Calculated properties

When Y2AlSnSi2 (C2/m) is calculated with revPBE, the calculated band gap is 0.00 eV. We ran LDA on Cu3VSe4 (P-43m) and found that its calculated band gap is 0.79 eV. We ran PBE+D3(BJ) on the (11-20) surface of Mg3ZnSe4 (R-3m) (3.8 Å film) and found that its calculated band gap is 3.04 eV. We ran PBE0@PBE on BaAg2S2 (P-3m1) and found that its calculated band gap is 2.68 eV. When the (100) surface of Zr6CN5 (C2/m) (4.9 Å film) is calculated with PBE, the calculated band gap is 0.00 eV. When the (10-10) surface of delafossite CuRhO2 (R-3m) (3.5 Å film) is calculated with PBEsol, the calculated band gap is 0.00 eV. In the lab, bulk CuRhO2 (3-layer polytype, R-3m) shows a band gap of 1.9 eV (powder, absorption edge in diffuse reflectance). When the (110) facet of FeAl (Pm-3m) (film thickness 4.0 Å) is calculated with PBE, the calculated band gap is 0.00 eV. Experiment gives bulk FeAl (Pm-3m) a band gap of 0 eV (metallic, no gap). When rock-salt KI is calculated with PBE, the calculated band gap is 3.85 eV. As measured, it has a band gap of 6.3 eV (direct). We ran optB86b-vdW on the (0001) facet of Nb2WMo2 (R-3m) (film thickness 13.8 Å) and found that its calculated band gap is 0.00 eV. When the (0001) facet of beta-Ge3N4 (film thickness 7.8 Å) is calculated with r2SCAN, the calculated band gap is 1.19 eV. When a (110) film of CoSi2 (about 10 Å thick) is calculated with PBE, the calculated band gap is 0.00 eV. When a freestanding sheet of ordered In0.5Ga0.5Se0.5Te0.5 (R3m) (layer count 1) is calculated with revPBE+D3(BJ), the calculated band gap is 1.75 eV. We ran LDA on a sheet of WSeTe (Pm) (1 layer) and found that its calculated band gap is 1.33 eV. When ordered GaTe0.5Se0.5 (P63mc) is calculated with HSE06@PBE, the calculated band gap is 1.00 eV. Measurements on GaTe0.5Se0.5 (alloy, monoclinic, C2/m) find a band gap of 1.8 eV (nanostructure, photoluminescence). When the (11-20) surface of wurtzite AgBr (P63mc) (4.4 Å film) is calculated with PBE0+D3(BJ), the calculated band gap is 4.15 eV. When bulk AgBr (rock-salt, Fm-3m) is measured, the band gap is 2.7 eV. When the (11-20) facet of CoNiSi4 (R-3m) (film thickness 7.5 Å) is calculated with r2SCAN, the calculated band gap is 0.00 eV. We ran PBE on the (010) facet of VCoCu (Imm2) (film thickness 10.5 Å) and found that its calculated band gap is 0.00 eV. When the (100) facet of YGaAlN3 (P21) (film thickness 15.3 Å) is calculated with HSE06@PBE, the calculated band gap is 3.05 eV. When TiFeCl6 (R3) is calculated with r2SCAN+rVV10, the calculated band gap is 0.38 eV. We ran r2SCAN+D3(BJ) on NaScZn4N4 (P2/m) and found that its calculated band gap is 1.30 eV. When a (010) film of InGaAlAs3 (about 10 Å thick ({100} on the underlying tetragonal axes), with P for the outermost As) is calculated with HSE06@PBE, the calculated band gap is 1.45 eV. When a freestanding sheet of ZrSSe (P-3m1) (layer count 1) is calculated with r2SCAN, the calculated band gap is 1.01 eV. Measurements on ZrSSe (P-3m1) find a band gap of 1.46 eV (single crystal, n-type, approximate). We ran HSE06@PBE on the (10-10) facet of wurtzite CdTe (P63mc) (film thickness 8.1 Å) and found that its calculated band gap is 2.01 eV. As measured, CdTe (P63mc) has a band gap of 1.47 eV (film, UV-Vis absorption). We ran PBEsol+D3 on a sheet of In5GaTe3Se3 (Cm) (2 layers) and found that its calculated band gap is 0.93 eV.